HISS gives orthorhombic V3C2N (space group #71) a D(E) averaged from about 0.2 eV below to about 0.2 eV above EF of 0.372 states/eV per atom, a modulus of rigidity (Hill average) of 244.8 GPa, a Young's modulus (Voigt–Reuss–Hill average) of 599.7 GPa, a νH of 0.225, a polycrystalline longitudinal sound velocity of 10.52 km s⁻¹ and a shear sound speed (polycrystalline) of 6.267 km s⁻¹.
HSE06 hybrid DFT gives trigonal ordered In0.5Ga0.5P0.5Sb0.5 (space group #156) (+6.75% shear strain between [0001] and [1-100]) (remark: without LO-TO splitting) a highest optical phonon frequency at Γ of 333 cm⁻¹.
r2SCAN meta-GGA gives cubic PdPt7 (space group #225) a D(E) averaged from about 0.2 eV below to about 0.2 eV above EF of 1.766 states/eV per atom.
PET-OMat-S+D3(BJ) (machine-learned potential) gives orthorhombic As2O3 (space group #62) a lowest optical-branch frequency at the BZ center (negative for an imaginary mode) of -122.3 cm⁻¹.
r²SCAN+rVV10 predicts that monoclinic ordered Sn2Te2Se0.5S0.5 (space group #10) has a formation energy from the elements of -0.3 eV per atom.
Experiment gives Pb2O3 (P21/c) at ambient pressure a static permittivity of 15 (powder, 300 K, dielectric measurement). DFT (PBEsol) gives monoclinic Pb2O3 (space group #14) (at 12 GPa) (remark: doubtful) a static dielectric constant ε0 of 28.
HSE06 hybrid DFT gives rhombohedral ZnNa4As2 (space group #166) (-2.4% biaxial strain in the (0001) plane) a calculated band gap of 1.2 eV.
PET-OMat-S (machine-learned potential) predicts that trigonal Ga2Cu2YMg (space group #164) has a formation energy from the elements of -0.4 eV per atom.
DFT-LDA gives orthorhombic PtNiCo2Ca4N4 (space group #69) a V/N of 14 Å^3/atom.
r2SCAN meta-GGA gives orthorhombic ordered YHf0.5Ti1.5Ir2 (space group #21) a D(E) averaged from about 0.4 eV below to about 0.4 eV above EF of 0.830 states/eV per atom, a highest zone-center phonon frequency of the computed cell of 321.2 cm⁻¹ and a ΔE_mix vs. I4/mmm YTi2Ir2 and I4/mmm YHf2Ir2 of 12.36 meV/atom.
DFT (PBEsol) gives rhombohedral MoNbCN (space group #160) a D(E) averaged from about 0.2 eV below to about 0.2 eV above EF of 0.392 states/eV per atom, a mean carrier speed at the Fermi energy of 5.183 10⁵ m/s, a modulus of rigidity (Hill average) of 86.62 GPa, a Young's modulus (Voigt–Reuss–Hill average) of 237.2 GPa, a single-crystal elastic constant C11 of 501.1 GPa and a single-crystal elastic constant C12 of 256.8 GPa.
HSE06 hybrid DFT predicts that monoclinic ordered Hf0.75Zr0.25O2 (space group #12) has a unit-cell edge length a of 9.690 Å, a lattice constant b of 6.459 Å, a lattice constant c of 4.840 Å, a volumetric mass density of 8.272 g/cm³, a nearest-neighbor distance averaged over all atoms of 2.090 Å and a lattice angle β of the conventional cell of 90.06 deg.